DFT results

According to MACE-MPA-0 (machine-learned potential), Pb2ZrTiO6 (P4mm) (-1% uniaxial strain along [100]) has a strain energy of 0.077 meV atom⁻¹ and a uniaxial normal stress (compression negative) of 0.638 GPa.
At the PET-OMAD-S (machine-learned potential) level, Bi₅Sb₃ (R3m) (uniaxial strain ε = -0.8% along [11-20]) shows a strain energy of 0.337 meV atom⁻¹ and a uniaxial normal stress (compression negative) of -0.394 GPa.
At the PBE+D3(BJ) level, HfPtS₄ (P2/m) (uniaxial strain ε = +1% along [100]) (remark: without LO-TO splitting) shows a maximum zone-center phonon frequency (no LO-TO splitting) of 346 cm⁻¹.
At the HSE06 level, CaCoO2 (P4/mmm) (+2% uniaxial strain along [100]) shows a largest local magnetic moment (spin contribution) of 2.427 μ_B.
According to PET-MAD-S 1.6 (machine-learned potential), ordered Sr₀.₅Ca₁.₅ZnN₂ (Amm2) has a cell volume per atom of 16.8 Å³ per atom.
According to PBEsol, indium monoselenide (I4/mcm) has a cell volume per atom of 26.5 Å³ per atom.
According to PBEsol, TaNbAl6 (C2/m) (at 4 GPa) has a cell volume per atom of 15.2 Å³ per atom.
According to PBE+D3(BJ), HgSe (P63/mmc) has a density of states N(E) averaged over approximately EF ± 0.2 eV of 0.316 states/eV per atom, a mean magnitude of the group velocity on the Fermi surface of 5.081 10⁵ m/s and a ΔE relative to the ZB phase of 139.4 meV atom⁻¹.
At the PBE+SOC level, a sheet of PtTe2 (+2.25% uniaxial strain along a shortest lattice vector) shows a directionally averaged hole effective mass (harmonic mean) of 0.386 m0.
At the PBEsol level, ordered InP₀.₅Sb₀.₅ (P3m1) (at 3 gigapascals) shows a density of states N(E) averaged over approximately EF ± 0.2 eV of 0.046 states/eV per atom.
According to PBE+D3(BJ), BiSb₃Te₆ (Cm) (+1% equibiaxial strain in (001)) (remark: doubtful: the k-mesh, or the interpolation on it, may be too coarse) has a density of states N(E) averaged over approximately EF ± 0.2 eV of 0.057 states/eV per atom.
According to PBE, hcp Fe (P63/mmc) (+1.5% uniaxial strain along [11-20]) (remark: doubtful) has a density of states N(E) averaged over approximately EF ± 0.2 eV of 1.288 states/eV per atom, a mean magnitude of the group velocity on the Fermi surface of 3.549 10⁵ m/s, a strain energy of 3.159 meV atom⁻¹ and a uniaxial normal stress (compression negative) of 6.627 GPa.
At the PBEsol level, Mg₁₀ZnPb (P-62m) shows a heat of formation of -0.01 eV per atom.
According to r²SCAN, Co2Ni3Si10 (I4/mmm) (-0.75% biaxial strain in the (001) plane) has a theoretical band gap of 0.00 eV.
At the PBE+U level, Co₄BiB₃O₁₀ (Cm) shows a largest local magnetic moment (spin contribution) of 2.740 μ_B.
According to PBE, a nanosheet of MnP₂GeTe₆ has a density of states N(E) averaged over approximately EF ± 0.2 eV of 0.535 states/eV per atom, a spin polarisation near the Fermi level of -26.77 % and a largest local magnetic moment (spin contribution) of 1.375 μ_B.
At the rev-vdW-DF2 level, Si4C3Ge (P3m1) shows a cell volume per atom of 13.4 Å³ per atom.
At the LDA level, Pb₃Ge₅ (P3m1) shows a density of states N(E) averaged over approximately EF ± 0.2 eV of 0.354 states/eV per atom.
According to rev-vdW-DF2, Sn₂GePb (P3m1) has a density of states N(E) averaged over approximately EF ± 0.2 eV of 0.214 states/eV per atom and a mean magnitude of the group velocity on the Fermi surface of 3.930 10⁵ m/s.
At the r²SCAN level, CaMn₂Sb₂ (P-3m1) (-1.6% equibiaxial strain in (0001)) shows a largest local magnetic moment (spin contribution) of 4.202 μ_B. Measurements on unstrained CaMn2Sb2 (trigonal CaAl2Si2-type, P-3m1) find an ordered moment of 2.8 μB (for Mn, neutron diffraction).
At the PBEsol level, cubic HfO2 (Fm-3m) shows an effective mass of electrons of 0.76 m0.
At the PBEsol level, alpha-magnesium sulphate (remark: without LO-TO splitting) shows a maximum zone-center phonon frequency (no LO-TO splitting) of 1183 cm⁻¹. Measurements on MgSO4 (Pnma) find a highest zone-centre phonon of 1256 cm⁻¹ (powder, Raman spectroscopy).
According to GFN1-xTB (tight binding), ordered Si₀.₅Ge₀.₅ (P3m1) has a cell volume per atom of 23.0 Å³ per atom.
According to rev-vdW-DF2, boron nitride (P-6m2) (shear strain of +1.5% between the [1-100] and [0001] directions) has a strain energy of 0.037 meV atom⁻¹ and a shear stress of 0.093 GPa.
According to r²SCAN, Ag3Sb (Pmm2) has a lowest optical-branch frequency at the BZ center (negative for an imaginary mode) of 47.74 cm⁻¹.
According to r2SCAN+D3(BJ), ordered Sn₀.₂₅Ge₀.₇₅O₂ (Cmmm) has an effective mass of electrons of 0.24 m0.
At the LDA (VWN) level, CoNi2Cu3 (Pmmm) (-3% uniaxial strain along [010]) shows a density of states N(E) averaged over approximately EF ± 0.2 eV of 0.849 states/eV per atom, a spin polarisation near the Fermi level of -57.35 % and a largest local magnetic moment (spin contribution) of 1.706 μ_B.
According to PBE, Ba₂ScTaO₆ (P4/mmm) (uniaxial strain ε = +1.5% along [100]) has a theoretical band gap of 1.19 eV. Experimentally, unstrained Ba2ScTaO6 (Fm-3m) has a band gap of 4.66 eV (powder, diffuse reflectance).
At the r2SCAN+rVV10 level, SnTiTe4 (P-3m1) (at 6 GPa) shows a density of states N(E) averaged over approximately EF ± 0.2 eV of 0.372 states/eV per atom.
At the PET-OMat-S (machine-learned potential) level, NaSbTe₂ (P4/mmm) shows a bulk modulus B0 of 40 GPa.
According to PET-OMAD-S (machine-learned potential), YNb (R-3m) has a relative energy vs. the P-6m2 polymorph of 2.92 meV atom⁻¹.
According to MACE-MPA-0 (machine-learned potential), a nanosheet of PbTiBr₆ (uniaxial strain of +3.2% parallel to the shortest primitive vector) has a strain energy of 1.335 meV atom⁻¹ and a 2D uniaxial stress σ (positive in tension) of 0.232 N/m.